{"formula": "trigonal ordered Hg0.375Zn0.625S0.75Se0.25", "sg": "P3m1", "case": "-0.8% biaxial strain in the (0001) plane", "xc": "r2SCAN meta-GGA", "average volume per atom [Å³ per atom]": 22.4}
{"formula": "CdAl4Sb4Se", "sg": "R3m", "case": "-1.2% uniaxial strain along [11-20]", "xc": "HSE06 hybrid DFT", "average volume per atom [Å³ per atom]": 29.1}
{"formula": "rhombohedral Li6MoO6", "sg": "R-3", "xc": "HSE06 hybrid DFT", "average volume per atom [Å³ per atom]": 9.3}
{"formula": "trigonal ordered MoS0.5Se1.5", "sg": "P3m1", "case": "+3% biaxial strain in the (0001) plane", "xc": "rev-vdW-DF2", "average volume per atom [Å³ per atom]": 20.7}
{"formula": "tetragonal NiTaF6", "sg": "P4/mmm", "case": "P4/mmm order with 33% unlike pairs", "xc": "GGA-PBEsol", "average volume per atom [Å³ per atom]": 15.9}
{"formula": "monoclinic TeAsI", "sg": "P2_1/m", "xc": "HSE06+D3", "average volume per atom [Å³ per atom]": 33.2}
{"formula": "monoclinic SnSi4O9", "sg": "C2", "xc": "HSE06 hybrid DFT", "average volume per atom [Å³ per atom]": 11.2}
{"formula": "monoclinic ordered Ge1.25Si1.75C", "sg": "Pm", "xc": "r2SCAN meta-GGA", "average volume per atom [Å³ per atom]": 15.6}
{"formula": "rhombohedral Sr2SeI2", "sg": "R-3m", "xc": "r2SCAN+D3(BJ)", "average volume per atom [Å³ per atom]": 38.7}
{"formula": "La5As4Bi", "sg": "R-3m", "xc": "r2SCAN meta-GGA", "average volume per atom [Å³ per atom]": 31.0}
{"formula": "SrPd2SnP", "sg": "I4mm", "xc": "r2SCAN meta-GGA", "average volume per atom [Å³ per atom]": 20.6}
{"formula": "Co2Cu3", "sg": "R-3m", "xc": "PET-OMat-S (machine-learned potential)", "average volume per atom [Å³ per atom]": 11.4}
{"formula": "tetragonal CuPd5Cd2", "sg": "I4/mmm", "xc": "SevenNet-l3i5 (machine-learned potential)", "average volume per atom [Å³ per atom]": 16.1}
{"formula": "double perovskite Cs2AgAuCl6", "sg": "I4/mmm", "case": "+2.4% uniaxial strain along [001]", "xc": "DFT-LDA", "average volume per atom [Å³ per atom]": 26.8, "lab value": "unstrained Cs2AgAuCl6 (I4/mmm): volume = 29.98 Å³/atom (diffraction)"}
{"formula": "MnPt2Zn", "sg": "R-3m", "xc": "r2SCAN meta-GGA", "average volume per atom [Å³ per atom]": 14.6}
{"formula": "Pr2Ti2O5S2", "sg": "I4/mmm", "xc": "GGA-PBEsol", "average volume per atom [Å³ per atom]": 15.2}
{"formula": "rock-salt VN", "sg": "Fm-3m", "case": "at 8 GPa", "xc": "r2SCAN-L", "average volume per atom [Å³ per atom]": 8.5, "lab value": "VN (Fm-3m) at ambient pressure: volume = 8.79 Å³/atom (diffraction)"}
{"formula": "rhombohedral Zr4TaC3N2", "sg": "R-3m", "xc": "PET-OMAD-S (machine-learned potential)", "average volume per atom [Å³ per atom]": 12.0}
{"formula": "bcc Ar", "sg": "Im-3m", "xc": "r2SCAN+D3(BJ)", "average volume per atom [Å³ per atom]": 38.1}
{"formula": "L12 Au3Cu", "case": "-2% biaxial strain in the (111) plane", "xc": "EAM (force field)", "average volume per atom [Å³ per atom]": 15.1, "lab value": "unstrained Au3Cu (Pm-3m): volume = 15.76 Å³/atom (diffraction)"}
{"formula": "Cu2ZnGeSTe3", "sg": "Amm2", "case": "at 6 GPa", "xc": "GGA-PBEsol", "average volume per atom [Å³ per atom]": 22.5}
{"formula": "orthorhombic ZrVPd2Si4", "sg": "Pmmm", "xc": "GGA-PBEsol", "average volume per atom [Å³ per atom]": 14.2}
{"formula": "hexagonal Fe4PtNi", "sg": "P6/mmm", "case": "+2% biaxial strain in the (0001) plane", "xc": "PET-OMat-S (machine-learned potential)", "average volume per atom [Å³ per atom]": 11.8}
{"formula": "monoclinic CuGaTe2", "sg": "Pm", "case": "+0.8% biaxial strain in the (001) plane", "xc": "r2SCAN+D3(BJ)", "average volume per atom [Å³ per atom]": 26.1}